Calculated properties

Crystal & Symmetry & Theory & Remark & Result & observed \\
\hline
SrRhZnAl2 & I4mm & r²SCAN & - & ΔH_f -0.52 eV/atom & - \\
GaS & Fmm2 & LDA & without LO-TO splitting & highest phonon wavenumber at q = 0 (without LO–TO splitting) 370 cm⁻¹ & GaS (layered hexagonal, P63/mmc): highest zone-centre phonon 359 cm⁻¹ (Raman spectroscopy) \\